Calculated properties

PET-OMat-S+D3(BJ) (machine-learned potential) predicts that MgBe2Zn3Se6 (space group P31m) has a shear modulus (Hill average) of 29.72 GPa, a Young's modulus (Hill average) of 77.39 GPa, an elastic constant C11 of 106.6 GPa, an elastic constant C12 of 50.57 GPa, an elastic constant C13 of 37.07 GPa and an elastic constant C33 of 124.2 GPa. LDA predicts that a 2D sheet of GaSe has an ionization energy of 6.04 eV. LAK predicts that LaPd2Ge2 (space group I4/mmm) has a calculated band gap of 0.00 eV. Experimentally, it has a band gap of 0 eV (a metal, no gap). GW (G0W0 from PBE) gives Na2ClF (space group P4/mmm) a calculated smallest direct gap of 8.732 eV. PBE gives Ni3CdGe4S8 (space group Pm) a formation energy of -0.20 eV/atom. LDA predicts that BaSnO2 (space group P4mm) has a mean electron effective mass of 0.34 m_e. MS2 predicts that In3Au (space group Fm-3m) (on the lattice of In3Ga) has a density of states within about 0.2 eV of the Fermi level of 0.413 states/eV per atom. PBEsol predicts that rutile-type SiO2 (+4.5% strain applied along the [110] axis) has a mean transverse strain of -0.347 %. LDA gives BaCdPF (space group P4/nmm) (remark: doubtful) a static dielectric constant of 17.4. LDA gives Sb2Ga2N3As (space group Cm) a density of states at the Fermi level of 0.015 states/eV per atom. GW (G0W0 from PBE) predicts that cubic GaAs has a calculated smallest direct gap of 1.352 eV. Measurements on it find a band gap of 1.43 eV (bulk). HSE06 gives ordered Sn0.25Si0.75 (space group R3m) (+4.5% biaxial strain parallel to (0001)) a calculated smallest direct gap of 0.488 eV. PBE0@PBE gives InAl2N3 (space group Cm) (+1.2% biaxial strain parallel to (010)) a calculated smallest direct gap of 3.349 eV. revPBE+SOC gives WPt (space group P4/mmm) a density of states within about 0.2 eV of the Fermi level of 0.710 states/eV per atom and a mean Fermi velocity of 4.390 10⁵ m/s. PBE gives PtNiCu2 (space group C2/m) a transverse speed of sound in a polycrystal of 2.359 km/s and an elastic Debye temperature of 337.8 K. GFN1-xTB (tight binding) predicts that ordered Sn0.6Si0.4 (space group Cm) has a volume of 28.4 Å³/atom. PET-MAD-S 1.6 (machine-learned potential) predicts that Ge2SiC (space group Cm) (+4.5% uniaxial strain along [001]) has an energy relative to the unstrained cell of 18.45 meV/atom and a uniaxial stress, positive in tension of 7.948 GPa. revPBE predicts that CoPtNi2 (space group Pmmm) (remark: doubtful: it includes the strain energy of another functional's geometry) has a formation energy of -0.02 eV/atom. PBE gives NiCoPtAl3 (space group P4mm) a calculated band gap of 0.00 eV. PBEsol predicts that CoPt2Ni3 (space group Cm) (+2.4% biaxial strain parallel to (100)) has a net magnetic moment of 0.74 μB/atom. HSE06@PBE gives Ga3YN4 (space group P-43m) a calculated band gap of 2.55 eV. PBEsol predicts that ScInN2 (space group Pmn21) has a formation energy of -0.84 eV/atom. PBE predicts that CuPt-ordered GaAs0.5Sb0.5 (space group R3m) has a lowest optical phonon at the zone centre (negative if imaginary) of 49.72 cm⁻¹. PBEsol gives MgHfO3 (space group Cmce) a mean electron effective mass of 0.56 m_e. MACE-MPA-0 (machine-learned potential) predicts that Sn2Pb4Se3Te3 (space group Cm) (remark: without LO-TO splitting) has a highest zone-center phonon frequency of 123 cm-1. PBE gives ScZnTlC2 (space group P-4m2) (under 20 GPa) a volume of 14.1 Å³/atom. PBE predicts that delta-TiN has a volume of 9.6 Å³/atom. When it is measured, the volume is 9.51 Å³/atom (diffraction). PBEsol predicts that ordered Sn0.5Ge0.25Si0.25 (space group C222) has a volume of 21.8 Å³/atom. PET-OMat-S (machine-learned potential) gives HfVN2 (space group P-6) a shear modulus (Hill average) of 125.1 GPa, a Young's modulus (Hill average) of 321.1 GPa, an elastic constant C11 of 397.3 GPa, an elastic constant C12 of 200.9 GPa, an elastic constant C13 of 121.4 GPa and an elastic constant C33 of 540.9 GPa. PBE gives TaWS4 (space group P-6m2) (-2% biaxial strain parallel to (0001)) a density of states within about 0.2 eV of the Fermi level of 0.384 states/eV per atom. PBEsol gives beta-Ti a density of states within about 0.2 eV of the Fermi level of 2.157 states/eV per atom and a mean Fermi velocity of 3.112 10⁵ m/s. rev-vdW-DF2 predicts that Pb4P2S5Te2 (space group R-3m) has a formation energy of -0.34 eV/atom.